Calculated properties

Q: What does PET-OMAD-S+D3(BJ) (machine-learned potential) give for orthorhombic W<sub>3</sub>MoSe<sub>8</sub> (space group Pmm2)?
A: The volume is 18.8 Å³ per atom.

Task: estimate the PET-OMat-S (machine-learned potential) result for Mn (space group Im-3m) (remark: not the ground state).
Answer: volume 11.3 Å³ per atom
Experimentally, Mn (I-43m) has a volume of 12.20 Å³/atom (diffraction).